Computed values

With r²SCAN+D3(BJ), we obtain for AgSb2Se4 (R-3m) a volume of 24.6 Å³/atom.

Calculations on Sc2Mn2Ga2C (C2/m) with MACE-MPA-0 (machine-learned potential) yield a volume of 14.7 Å³/atom.

Calculations on Pb₅GeO₈ (P1̄) (+2% (001) biaxial strain) with rev-vdW-DF2 yield a volume of 16.6 Å³/atom.

Calculations on MoCo₃Si₄ (R3) with PBEsol yield a volume of 11.7 Å³/atom.

With SOGGA11-X, we obtain for Cs₂RbIrO₆ (Fm3̄m) a volume of 19.2 Å³/atom.

With PBEsol, we obtain for WCo₃ (R3̄m) a volume of 11.2 Å³/atom. In experiments on WCo3 (P63/mmc), the volume is 11.69 Å³/atom (diffraction).

Calculations on RaPbCl₆ (R3̄) with r2SCAN yield a volume of 28.1 Å³/atom.

Calculations on RhNi₂Cu₂Al₅ (P4mm) (+0.5% (001) biaxial strain) with PBEsol yield a volume of 12.5 Å³/atom.

With r²SCAN+SOC, we obtain for Cs₂InBr₅ (P4/mmm) a volume of 41.6 Å³/atom.

Calculations on MnFeCoNi (R3m) (+1.5% (0001) biaxial strain) with PBEsol yield a volume of 10.6 Å³/atom.

With HSE06, we obtain for Al2Se3 (Imm2) a volume of 25.4 Å³/atom. In the lab, Al2Se3 (Cc) shows a volume of 24.63 Å³/atom (diffraction).

With PET-OMAD-S (machine-learned potential), we obtain for Pd₃Au₂Ga₂ (C2/m) (-3% uniaxial deformation along [001]) (remark: doubtful: the cells may differ in a second way, such as a distortion that only some of them made, so their differences needn't come from the stated change) a volume of 15.5 Å³/atom.

Calculations on Co₂Cu₃Au₃ (P2/m) with r2SCAN yield a volume of 14.0 Å³/atom.

With optB88-vdW, we obtain for Li₂TeI₆ (R3̄) a volume of 36.2 Å³/atom.

With r2SCAN, we obtain for CsK5Sb2 (P3m1) a volume of 45.3 Å³/atom.

Calculations on Ta₂MoAl₇Co (Cm) with PBEsol yield a volume of 15.0 Å³/atom.